Computed values

Crystal & Space group & Method & Result & experiment \\
\hline
Sc$_4$As$_3$Se & Cmmm & r²SCAN & average volume per atom 20 Å3/atom & - \\
WB & P2$_1$/m & r²SCAN & average volume per atom 10 Å3/atom & WB (I41/amd): volume = 10.27 Å³/atom (diffraction) \\
MgHgS2 & C2/m & evGW@r2SCAN & calculated minimum vertical band gap 4.047 eV & - \\
Sr$_2$BrClI$_2$ & Cm & rVV10 & highest Γ-point phonon frequency of the simulation cell 174.9 cm-1 & - \\